Simulation summary

1. palladium platinum chloride (PdPtCl6) (C2/c, #15), without spin polarization: r2SCAN+rVV10 volume 22.7 Å³/atom
2. NiFe2TcO6 (R3): r2SCAN+U volume 10.3 Å³/atom
3. lanthanum copper oxide (LaCu2O4) (I41/a, #88): r2SCAN volume 12.0 Å³/atom
4. CaAuBi intermetallic (F-43m, #216): PBE volume 28.2 Å³/atom [observed: volume = 26.80 Å³/atom (diffraction)]
5. Y2Ni17 (R-3m): r2SCAN volume 12.3 Å³/atom
6. W15Pd3In2 intermetallic (P4/mmm, #123): r2SCAN volume 16.2 Å³/atom
7. HfOs2 intermetallic (Fd-3m, #227): r2SCAN volume 16.6 Å³/atom
8. copper zinc iron oxide (CuZnFe4O8) (Cm, #8): r2SCAN+U volume 10.7 Å³/atom